First-principles data

According to GGA-PBEsol, Al4As3P (space group P-43m) has a volume of 22.2 Å³/atom.

At the MACE-MPA-0 (machine-learned potential) level, ScIn2N3 (space group Cmc21) shows a volume of 15.6 Å³/atom.

At the GGA-PBEsol level, CsRbClI (space group Cmm2) shows a volume of 37.4 Å³/atom.

According to GGA-PBE, PdRuGe2 (space group P21) has a volume of 15.1 Å³/atom.

At the MACE-MPA-0 (machine-learned potential) level, SiO2 (space group P21) shows a volume of 15.8 Å³/atom. As measured, SiO2 (P3121) has a volume of 12.62 Å³/atom (diffraction).

At the r²SCAN level, Hg3CdSeTe3 (space group Cm) shows a volume of 33.9 Å³/atom.

At the PET-OMAD-S (machine-learned potential) level, Zr3CN2 (space group Immm) shows a volume of 12.1 Å³/atom.

According to GGA-PBE, Sr2ScVO6 (space group I4/m) has a volume of 12.5 Å³/atom.

At the GGA-PBEsol level, ordered Zr0.5Ti0.5Si2 (space group F222) shows a volume of 15.1 Å³/atom.

According to EAM (force field), W3Ta5 (space group Im-3m) has a volume of 17.0 Å³/atom.

At the GGA-PBE level, Cd4RbAs3 (space group P4/mmm) shows a volume of 28.1 Å³/atom. As measured, Cd4RbAs3 (R-3m) has a volume of 26.70 Å³/atom (200 K, diffraction).

According to PET-OMat-S (machine-learned potential), ordered PbS0.5Se0.5 (space group P4/mmm) has a volume of 28.6 Å³/atom.

At the GGA-PBEsol level, RbK5F6 (space group C2/m) shows a volume of 19.2 Å³/atom.

At the PBE+D3(BJ) level, ordered Bi2Se0.5Te2.5 (space group Pm) shows a volume of 32.6 Å³/atom.

At the MACE-MPA-0 (machine-learned potential) level, HfTi2VO8 (space group Pm) shows a volume of 18.1 Å³/atom.

At the GGA-PBEsol level, GaAl4P2Sb3 (space group R3m) shows a volume of 25.4 Å³/atom.

According to GGA-PBEsol, Ni2GeSi (space group Pmc21) has a volume of 12.5 Å³/atom.

According to GGA-PBE, orthorhombic gadolinium scandate has a volume of 12.8 Å³/atom. Experiment gives it a volume of 12.47 Å³/atom (diffraction).

At the GGA-PBE level, magnesium germanium nitride (MgGeN2) (space group P3m1) shows a volume of 12.6 Å³/atom.

At the rigid-ion Morse (force field) level, ordered Zr0.25Ti0.75O2 (space group Cmmm) shows a volume of 11.0 Å³/atom.

According to GGA-PBE, PdNiGe2 (space group Pmn21) has a volume of 15.2 Å³/atom.

At the Stillinger-Weber (force field) level, zinc(II) selenide (ZnSe) shows a volume of 22.8 Å³/atom. Experimentally, it has a volume of 22.76 Å³/atom (diffraction).

According to GGA-PBE, NbHfO4 (space group Pc) has a volume of 11.3 Å³/atom.

At the PET-OMat-S+D3(BJ) (machine-learned potential) level, HfSnSeS3 (space group C2/m) shows a volume of 23.0 Å³/atom.

According to GGA-PBE, CuPt-type GaAs0.5Sb0.5 has a volume of 27.5 Å³/atom.

At the PET-OMat-S (machine-learned potential) level, B2 CoFe (space group Pm-3m) shows a volume of 11.5 Å³/atom. In the lab, it shows a volume of 11.66 Å³/atom (diffraction).

According to PET-MAD-S 1.6 (machine-learned potential), In (space group Fm-3m) has a volume of 26.0 Å³/atom. In experiments on In (I4/mmm), the volume is 25.49 Å³/atom (diffraction).

At the PET-MAD-S 1.6 (machine-learned potential) level, Sc3Y2N5 (space group C2/m) shows a volume of 12.7 Å³/atom.

According to GGA-PBEsol, In3GaPAs3 (space group Pm) has a volume of 26.1 Å³/atom.

At the PET-OMat-S (machine-learned potential) level, ordered Al0.5Ga0.5N (space group P-4m2) shows a volume of 11.2 Å³/atom.

According to PET-OMat-S+D3(BJ) (machine-learned potential), HfS3 (space group P21/m) has a volume of 19.8 Å³/atom.

According to GGA-PBEsol, NiCoAl2 (space group P4/mmm) has a volume of 11.5 Å³/atom.